Simulation summary

[r2SCAN] NbTaC (P3m1): ρ = 11.33 g/cm³, mean nearest-neighbour distance = 2.191 Å, unit-cell edge length a = 3.121 Å, c lattice constant = 4.963 Å, mean distance d_avg of the 3 nearest atoms from the Nb site = 2.203 Å
[vdW-DF-C09] AlGaP2 (P-4m2): hole eff. mass (directional harmonic avg.) = 0.277 mₑ
[rSCAN] TiSiC2 (P-4m2), +2% biaxial strain in the (110) plane, other dimensions held: hole eff. mass (directional harmonic avg.) = 1.263 mₑ, strain energy per atom = 11.54 meV atom⁻¹, average of the two in-plane principal stresses (tension taken as positive) = 7.827 GPa
[LDA (VWN)] IrAg2Y3 (P-3m1): DOS near EF (about ±0.4 eV) = 0.645 states/eV per atom
[PET-OMAD-S (machine-learned potential)] MoTi (Pm-3m): Voigt–Reuss–Hill shear modulus = 17.51 GPa, VRH Young's modulus = 50.70 GPa, c11 = 211.4 GPa, c12 = 135.7 GPa, c44 = 9.84 GPa, Poisson's ratio (Hill) = 0.448
[PBEsol] InAlPSb (P3m1): compression modulus = 56 GPa
[LDA] W (Im-3m), +1% biaxial strain in the (111) plane: bulk resistivity × MFP, basal plane = 7.717 10⁻¹⁶ Ω m², ρ × λ parallel to the c axis = 7.505 10⁻¹⁶ Ω m², strain energy per atom = 4.952 meV atom⁻¹, average of the two in-plane principal stresses (tension taken as positive) = 5.333 GPa
[PET-OMAD-S (machine-learned potential)] zircon lutetium vanadate, at 6 GPa: average volume per atom = 12.2 Å³/atom; vs experiment: LuVO4 (I41/amd) at ambient pressure: volume = 12.80 Å³/atom (298 K, diffraction)
[BLYP+D3(BJ)] Na3As-type trisodium antimonide: hole eff. mass (directional harmonic avg.) = 0.294 mₑ
[MACE-MPA-0 (machine-learned potential)] TiTaRu2 (P4/mmm): compression modulus = 225 GPa
[MACE-MPA-0 (machine-learned potential)] InGaSb2 (P4/mmm): Voigt–Reuss–Hill shear modulus = 18.48 GPa, VRH Young's modulus = 49.16 GPa, c11 = 73.38 GPa, c12 = 54.91 GPa, c13 = 17.03 GPa, c33 = 109.2 GPa
[PBEsol] AlAgTi2 (P3m1) (remark: doubtful): DOS near EF (about ±0.2 eV) = 0.542 states/eV per atom
[r2SCAN] InAlO3 (R3m), +1.2% biaxial strain in the (0001) plane (remark: doubtful): hole eff. mass (directional harmonic avg.) = 1.643 mₑ
[PBEsol] lanthanum oxyselenide (P-3m1), +1.5% uniaxial strain along [0001]: mean transverse normal strain = -0.423 %
[revTPSS] TiAlCN (R3m), on the lattice of AlZrCN: calculated direct band gap = 1.229 eV
[PET-OMAD-S (machine-learned potential)] C (Fd-3m), at 4 GPa: compression modulus = 440 GPa; vs experiment: C (diamond, Fd-3m) at ambient pressure: bulk modulus = 443 GPa (polycrystal, CVD diamond)
[LDA] zinc monoselenide (P63/mmc): E_f = -0.39 eV/atom; vs experiment: ZnSe (F-43m): formation enthalpy = -163 kJ/mol (298 K)
[PBE0] 3R-CuScO2: calculated band gap = 4.34 eV; vs experiment: optical gap = 3.88 eV (3-layer polytype, powder, UV-vis absorption spectra)
[PET-OMAD-S (machine-learned potential)] zircon-type yttrium vanadate: c44 = 43.12 GPa, Poisson's ratio (Hill) = 0.335, vL (polycrystal) = 6.812 km s⁻¹, transverse sound velocity vt of the polycrystalline aggregate = 3.394 km s⁻¹, elastic Debye temperature θD = 480.5 K; vs experiment: C44 = 48.3 GPa; YVO4 (I41/amd): Poisson's ratio = 0.33 (single crystal, Nd-doped)
[PBEsol] antiperovskite Sr3NBi: Poisson's ratio (Hill) = 0.174, vL (polycrystal) = 4.158 km s⁻¹, transverse sound velocity vt of the polycrystalline aggregate = 2.612 km s⁻¹, elastic Debye temperature θD = 282.7 K
[GFN1-xTB (tight binding)] Ti (P6/mmm) (remark: without LO-TO splitting): maximum zone-center phonon frequency (no LO-TO splitting) = 281 1/cm
[PBEsol] caesium silver indium chloride double perovskite: Voigt–Reuss–Hill shear modulus = 12.08 GPa, VRH Young's modulus = 32.23 GPa, c11 = 50.28 GPa, c12 = 23.52 GPa, c44 = 11.28 GPa
[PET-OMAD-S (machine-learned potential)] Ga2PSb (P-4m2): compression modulus = 61 GPa
[WC] Cu2CoTi (P4mm) (remark: doubtful): DOS near EF (about ±0.2 eV) = 0.561 states/eV per atom